Calculated properties

Q: What does PBEsol+D3 give for GaAlO₃ (R3̄, rhombohedral) (+0.8% biaxial strain in the (0001) plane)?
A: The computed Eg^dir is 3.884 eV.
In experiments on GaAlO3 (alloy, R-3c), the band gap is 6.45 eV (film, XPS energy-loss onset).

Task: estimate the PET-OMAD-S+D3(BJ) (machine-learned potential) result for ordered InSe₀.₅S₀.₅ (P2₁/m, monoclinic).
Answer: G_VRH 20.31 GPa, Young's modulus E in the Hill approximation 53.65 GPa and νH 0.321

Q: What does GFN1-xTB (tight binding) give for a 2D sheet of MoSe₂?
A: The computed energy gap is 1.30 eV.

Task: estimate the rev-vdW-DF2 result for ordered W₀.₂₅Mo₀.₇₅Te₂ (Imm2, orthorhombic) (-1% biaxial strain in the (010) plane) (remark: doubtful).
Answer: conduction-band effective mass 0.45 m_0

Task: estimate the SevenNet-0 (machine-learned potential) result for InBP₂ (P4̄m2, tetragonal) (+1% biaxial strain in the (001) plane).
Answer: strain energy 0.420 meV per atom and average in-plane stress (tensile positive) 0.364 GPa

Q: What does PBE+D3(BJ) give for GeSSe (P3m1, trigonal)?
A: The average volume per atom is 20.8 Å³/atom.

Task: estimate the PBE result for Zr₂OsCu (P4/mmm, tetragonal) (+0.8% uniaxial strain along [110]).
Answer: strain energy 0.540 meV per atom and stress along the uniaxial loading direction (positive for tension) 1.294 GPa

Task: estimate the PBEsol result for SiGe3 (P3m1) (+1% biaxial strain in the (0001) plane).
Answer: strain energy 2.339 meV per atom and average in-plane stress (tensile positive) 1.687 GPa

Task: estimate the PBE result for w-BN (P6₃mc, hexagonal).
Answer: single-crystal elastic constant C33 1014 GPa, single-crystal elastic constant C44 330.5 GPa, νH 0.118, empirically estimated Vickers hardness 57.86 GPa, polycrystalline P-wave velocity 16.01 km/s and shear sound speed (polycrystalline) 10.54 km/s
In experiments on it, the Knoop hardness is 3400 kgf/mm², or 33.34 GPa (wurtzite), the longitudinal speed of sound is 16000 m/s, or 16 km/s (wurtzite, orientational average, inelastic X-ray scattering) and the transverse speed of sound is 11450 m/s, or 11.45 km/s (wurtzite, orientational average, inelastic X-ray scattering). In experiments on BN (cubic, F-43m), the Poisson's ratio is 0.121 (298 K, isotropic aggregate average from single-crystal elastic constants).

Q: What does PBEsol give for Nb₂O₅ (Pmm2, orthorhombic) (-1.6% biaxial strain in the (010) plane) (remark: doubtful)?
A: The strain energy is 9.978 meV per atom.

Task: estimate the LDA result for GaB3P4 (P-43m).
Answer: harmonic average of the effective mass of holes over crystal directions 0.245 m_0

Task: estimate the PBE result for ScPb₂NbO₆ (Pmm2, orthorhombic) (remark: doubtful).
Answer: conduction-band effective mass 0.96 m_0

Q: What does MACE-MPA-0 (machine-learned potential) give for PdCo5Al6 (C2/m)?
A: The G_VRH is 94.82 GPa and the Young's modulus E in the Hill approximation is 242.3 GPa.

Q: What does SevenNet-0+D3(BJ) (machine-learned potential) give for WSeTe (P3̄m1, trigonal) (+2% biaxial strain in the (0001) plane, other dimensions held)?
A: The lowest zone-centre optic mode frequency (negative when imaginary) is 14.60 cm^-1.

Q: What does PBEsol+U give for Ba2ZrTiO6 (P4mm) (-2.4% biaxial strain in the (001) plane) (remark: doubtful)?
A: The harmonic average of the effective mass of holes over crystal directions is 1.367 m_0.

Q: What does MACE-MPA-0 (machine-learned potential) give for ordered YAl₀.₅Ga₀.₅O₃ (R3, rhombohedral)?
A: The bulk modulus K is 164 GPa.

Task: estimate the PBEsol result for O3-LiCoO₂ (-0.5% biaxial strain in the (11-20) plane).
Answer: computed Eg^dir 1.021 eV

Q: What does LDA give for ordered ReS₀.₇₅Se₁.₂₅ (P3m1, trigonal)?
A: The density of electronic states g(E) within roughly 0.4 eV on either side of the Fermi level is 0.673 states/eV per atom.

Task: estimate the MACE-MPA-0 (machine-learned potential) result for NbMo₂CrN₄ (P2/m, monoclinic) (remark: without LO-TO splitting).
Answer: highest phonon wavenumber at q = 0 (without LO–TO splitting) 618 cm^-1

Q: What does LDA give for Al₄NbRu₅ (P4/m, tetragonal)?
A: The density of electronic states g(E) within roughly 0.2 eV on either side of the Fermi level is 0.569 states/eV per atom.

Q: What does PET-OMAD-S (machine-learned potential) give for ordered In₀.₅Ga₀.₅N (P3m1, trigonal) (at 9 GPa)?
A: The average volume per atom is 12.7 Å³/atom.

Task: estimate the PBE result for ordered Mg₀.₄Zn₀.₆O (Cm, monoclinic) (-0.5% biaxial strain in the (001) plane) (remark: doubtful).
Answer: harmonic average of the effective mass of holes over crystal directions 0.727 m_0

Task: estimate the B3LYP result for ordered Zr₀.₅Ti₀.₅NCl (Pmm2, orthorhombic).
Answer: computed Eg^dir 2.443 eV

Q: What does r2SCAN give for GeSe (Ibam, orthorhombic) (at 2 GPa)?
A: The density of electronic states g(E) within roughly 0.4 eV on either side of the Fermi level is 0.205 states/eV per atom and the enthalpy relative to the rock-salt phase is 60.42 meV per atom.